crystal, symmetry, system, theory, mean atomic volume [Å^3/atom], observed
BaCo2F6, P-31m, uniaxial strain ∥ [11-20]: +0.8%, HSE06, 15.9, -
CaF6Pd, Fm-3m, -, r2SCAN+D3(BJ), 17.6, CaF6Pd (R-3): volume = 14.18 Å³/atom (diffraction)
zinc blende ZnO, -, -, LDA, 11.2, "ZnO (P63mc): volume = 11.90 Å³/atom (293 K, diffraction)"
PSrZn, C2/m, -, r2SCAN, 23.6, -